* Li2SnCSiO7 (P21/m): GGA-PBEsol heat of formation -2.1 eV/atom
* CdP4 (P41212): PET-OMat-S (machine-learned potential) heat of formation -0.1 eV/atom
* Cu₆SnSb (Pmm2, No. 25): LDA (remark: doubtful: it includes the strain energy of another functional's geometry) heat of formation 0.1 eV/atom
* L12 Pt₃Zn: GGA-PBE heat of formation -0.4 eV/atom
* orthorhombic tridymite (SiO₂) (C222₁, No. 20): GGA-PBE heat of formation -2.8 eV/atom [observed: SiO2 (α-quartz, P3121): formation enthalpy = -217.5 kcal/mol (rotating-bomb calorimetry)]
* ordered Zn₀.₂₅Hg₀.₇₅S (Cm, No. 8): PET-OMAD-S (machine-learned potential) heat of formation -0.3 eV/atom
* As₆SSe₄Te₄, 2D form: r²SCAN heat of formation 0.0 eV/atom
* Ho₂NdMn₁₃B₂ (C222, No. 21): GGA-PBE heat of formation 0.0 eV/atom
* ordered InP₀.₅As₀.₅ (P3m1, No. 156): SCAN (remark: doubtful: it includes the strain energy of another functional's geometry) heat of formation -0.3 eV/atom
* spinel MnNi₂O₄: PBE+U heat of formation -1.4 eV/atom
* Ag2CuAl (C2/c): PBEsol+D3 (remark: doubtful: it includes the strain energy of another functional's geometry) heat of formation -0.1 eV/atom
* ordered Hf₀.₅Ti₀.₅NbO₄ (Pmm2, No. 25): SevenNet-l3i5 (machine-learned potential) heat of formation -2.7 eV/atom
* ThOs2Ge2 (I4/mmm): LDA heat of formation -0.5 eV/atom
* chalcopyrite MgSnP₂: optB86b-vdW (remark: doubtful: it includes the strain energy of another functional's geometry) heat of formation -0.3 eV/atom
* AlB₆Sb₇ (Fmm2, No. 42): PBE+D3(BJ) heat of formation 0.9 eV/atom
* YSc₂Al₃N₆ (Cm, No. 8): GGA-PBEsol heat of formation -1.5 eV/atom
* ScY₂AlO₆ (R3, No. 146): LDA heat of formation -3.9 eV/atom
* ordered Ge₁.₅Sn₁.₅C (R3m, No. 160): revPBE heat of formation 0.5 eV/atom
* monoclinic KO₃Cl (P2₁/m, No. 11): SevenNet-l3i5 (machine-learned potential) heat of formation -0.8 eV/atom [observed: formation enthalpy = -93.5 kcal/mol, or -0.8109 eV/atom (monoclinic, 298 K)]
* RhGe (P6₃/mmc, No. 194): GGA-PBEsol (remark: doubtful: it includes the strain energy of another functional's geometry) heat of formation -0.5 eV/atom [observed: RhGe (Pnma): formation enthalpy = -110 kJ/mol (by direct synthesis calorimetry)]
* GePb2C2Sn (P3m1): PW91 (remark: doubtful: it includes the strain energy of another functional's geometry) heat of formation 1.0 eV/atom
* LaTaO₄ (Pmn2₁, No. 31): r²SCAN heat of formation -3.3 eV/atom
* Sr₂PbTiO₆ (P4mm, No. 99): LDA (remark: doubtful: it includes the strain energy of another functional's geometry) heat of formation -2.7 eV/atom
* ordered K₀.₅Li₀.₅NbO₃ (R3, No. 146): MACE-MPA-0+D3(BJ) (machine-learned potential) heat of formation -2.6 eV/atom
* Pb₃ZrTi₂O₉ (Pm, No. 6): SevenNet-l3i5 (machine-learned potential) heat of formation -2.4 eV/atom
* Cd2MgPb (P63/mmc): GGA-PBEsol heat of formation 0.1 eV/atom
* HgSO₄ (F-43m, No. 216): MACE-MPA-0 (machine-learned potential) heat of formation -1.1 eV/atom [observed: HgSO4 (Pmn21): formation enthalpy = -707.4 kJ/mol (powder, standard thermochemical table)]
* TaWS₃Te (P3m1, No. 156): PET-OMat-S (machine-learned potential) (remark: doubtful: it includes the strain energy of another functional's geometry) heat of formation -0.7 eV/atom
* PbSi3C4 (Cm): GGA-PBEsol heat of formation 0.3 eV/atom
* ZnSn₃O₄ (I4mm, No. 107): PBE+D3(BJ) heat of formation -1.3 eV/atom
* Hg₃Pb₂SiCl₁₈, 2D form: PBEsol+D3(BJ) heat of formation -0.9 eV/atom
* ordered Mo₀.₅W₀.₅S₂ (P-6m2, No. 187): r²SCAN (remark: doubtful: it includes the strain energy of another functional's geometry) heat of formation -0.9 eV/atom